Calculated properties

* SnHfS4 [P21/m, No. 11], nanosheet, 2-layer slab: SCAN E_vac − E_VBM 6.90 eV
* CoMn3V2Si2 [R3m, No. 160]: PET-OMat-S (machine-learned potential) formation energy per atom -0.56 eV/atom
* Sr3Ga3Si2SbO14 [P321], Pb substituting for Ga, 1 in 6: TASK M_tot per cell 1.003 Bohr magnetons, largest on-site spin moment 0.271 Bohr magnetons
* Ag3K3Sb2 [R-3m, No. 166]: DFT-LDA directionally averaged hole effective mass (harmonic mean) 0.387 m0
* AgW6(10-10) [R-3, No. 148], 6.9 Å thick film: r2SCAN meta-GGA average distance from each atom to its closest neighbor 2.613 Å, slab thickness d between the centres of the outermost atoms 5.807 Å, closest atom–atom distance 2.569 Å
* RhY2Mg [P4/mmm, No. 123], Ca_Mg center, site fraction 1/8: r2SCAN meta-GGA ΔE_sub 0.79 eV
* MoTaS2Te2 [Pm, No. 6], nanosheet, 2-layer slab: DFT-LDA density of states within about 0.2 eV of the Fermi energy 0.646 states/eV per atom
* TiTaCr4 [F-43m], Hf substituting for Ti, 1 in 4: r2SCAN meta-GGA a 6.886 Å, average distance from the impurity site to the 16 nearest atoms 2.906 Å, lattice volume change on a per-atom basis 1.288 %
* Ni3Ta(10-10) [P63/mmc, No. 194], 8.8 Å thick film: HSE06 hybrid DFT (remark: doubtful: it includes the strain energy of another functional's geometry) surface formation energy 2.52 J/m2
* Al6Ga3InAs6Sb4 [C2, No. 5]: HSE06 hybrid DFT calculated Eg 1.46 eV
* Na2H6N4C4O5F [Cm, No. 8], pair arrangement: intermediate: HSE06 hybrid DFT calculated widest band gap in the vicinity of the Fermi level 3.100 eV, calculated occupied-unoccupied gap 3.100 eV
* Zn2Pd8As [Immm, No. 71]: DFT (PBEsol) density of states within about 0.4 eV of the Fermi energy 0.479 states/eV per atom
* V2TiN(100) [P4/nmm, No. 129], 9.0 Å thick film: r2SCAN+D3(BJ)-ATM density of states within about 0.2 eV of the Fermi energy 0.841 states/eV per atom
* zinc blende CdS [F-43m, No. 216], Hf_Cd center, site fraction 1/16: vdW-DF2 (remark: doubtful: the moment doesn't fit the electron count, so bands are partly filled on this k-mesh) M_tot per cell 0.587 Bohr magnetons, largest on-site spin moment 0.254 Bohr magnetons
* CrPt2Al [P4/mmm], neutral Al-on-Cr antisite, 32-atom cell, from the pure elements: PET-OMat-S (machine-learned potential) E_form -1.43 eV
* Ir2USi2 [I4/mmm, No. 139], Sr_U center, site fraction 1/6: PET-OMat-S (machine-learned potential) ΔE_sub 0.07 eV
* Cd6Se5Te [Pmm2], neutral Cd vacancy (site 4 of 4), 24-atom cell, from the pure elements: r2SCAN meta-GGA E_form 3.78 eV
* Co3Ir4Ru(110) [P4/mmm, No. 123], 9.3 Å thick film: DFT (PBEsol) (remark: doubtful) magnetic moment per atom 0.29 μ_B/atom
* Rb2TeCl6(101) [I4/m, No. 87], 17.7 Å thick film: DFT (PBEsol) E_vac − E_VBM 6.13 eV
* AlGdO3 perovskite(100) [Pnma, No. 62], 8.0 Å thick film: HSE06 hybrid DFT calculated Eg 4.78 eV [measured: bulk AlGdO3 (Pnma): optical gap = 7.08 eV (host exciton energy)]
* Zr3Ge [P1, No. 1], Zr_i^{0} center, 32 atoms/cell: AM05 density of states within about 0.4 eV of the Fermi energy 0.935 states/eV per atom
* Ru17Zr [C2/m, No. 12], pair arrangement: intermediate: optB88-vdW (remark: doubtful: it includes the strain energy of another functional's geometry) E(pair) − E(isolated defects) -0.153 eV
* Zn2IrY8 [P-1, No. 2]: r2SCAN meta-GGA a 5.112 Å, b lattice parameter 6.719 Å, c-axis lattice parameter 9.199 Å
* Hf4GaSi [I422]: r2SCAN meta-GGA formation energy per atom -0.63 eV/atom